DFT results

LaLuO3 in P21/m, (010) surface, 7.5 Å film by HSE06@PBE → calculated minimum vertical band gap 4.749 eV [observed: bulk LaLuO3 (perovskite, Pnma): optical gap 5.6 eV]
BiSbSeTe2 in C2/m, nanosheet, 1 monolayer by HSE06@PBE → calculated minimum vertical band gap 1.469 eV
GeSiO4 in P21/c, (010) surface, 6.6 Å film by HSE06@PBE → calculated minimum vertical band gap 4.656 eV
ilmenite-type MgSnO3 in R-3, (11-20) surface, 10.7 Å film by HSE06 → calculated minimum vertical band gap 2.779 eV
B3As2Sb in P3m1, (11-20) slab, 7.0 Å thick film by HSEsol → calculated minimum vertical band gap 1.414 eV
GaAlO3 in R-3, (11-20) slab, 4.9 Å thick film by PBE0@PBE → calculated minimum vertical band gap 4.415 eV [observed: GaAlO3 (alloy, R-3c): band gap 6.45 eV (film, XPS energy-loss onset)]
β-lead difluoride, (111) slab, 13.6 Å thick film by WC → calculated minimum vertical band gap 4.295 eV [observed: bulk PbF2 (cubic, Fm-3m): band gap 5.0 eV]
ordered Sn0.25Si0.75 in P3m1, (11-20) slab, H-terminated 8.0 Å slab by HSE06 → calculated minimum vertical band gap 2.555 eV